formula & symmetry & system & functional & cell volume per atom [Å^3/atom] & lab value \\
\hline
rhombohedral InGaAl₂S₆ & #146 & - & DFT (PBE) & 19.1 & - \\
NaYO2 & R-3m & - & DFT (PBE) & 14.1 & NaYO2 (C2/c): volume = 13.62 Å³/atom (diffraction) \\
TcO2 & Fm-3m & - & DFT (PBE) & 9.7 & - \\
211 MAX phase Nb₂AlC & - & -0.75% biaxial strain in the (0001) plane & DFT (PBE) & 14.5 & - \\
RbLiSO & P3m1 & - & PET-OMAD-S (machine-learned potential) & 22.0 & - \\
SiO2 & Pbca & - & DFT (PBEsol) & 8.1 & SiO2 (P3221): volume = 12.58 Å³/atom (298 K, diffraction) \\
tetragonal ScNbO₄ & #115 & at 2 GPa & DFT (LDA) & 9.9 & - \\
monoclinic Y₂ZrO₅ & #15 & - & DFT (PBE) & 14.5 & - \\
trigonal W₂SeTe₃ & #164 & at 2 GPa & PBE+D3(BJ) & 22.2 & - \\
langasite-type Sr₃Al₃Si₂TaO₁₄ & - & - & SevenNet-l3i5+D3(BJ) (machine-learned potential) & 12.9 & - \\
monoclinic Sb₂SSeI₂ & #11 & - & PBE+D3(BJ) & 29.8 & - \\
tetragonal Ga₂AlP₃ & #119 & - & DFT (PBEsol) & 20.5 & - \\
tetragonal RuAl₂ & #139 & at 10 GPa & DFT (LDA) & 12.8 & - \\
trigonal Sc₂GaN₃ & #164 & -0.75% biaxial strain in the (0001) plane & MACE-MPA-0 (machine-learned potential) & 10.7 & - \\
cubic ZrN & - & - & DFT (PBE) & 12.2 & volume = 11.99 Å³/atom (diffraction) \\
rhombohedral Li₂GeTeO₆ & #146 & -1% biaxial strain in the (0001) plane & PET-OMat-S (machine-learned potential) & 9.6 & - \\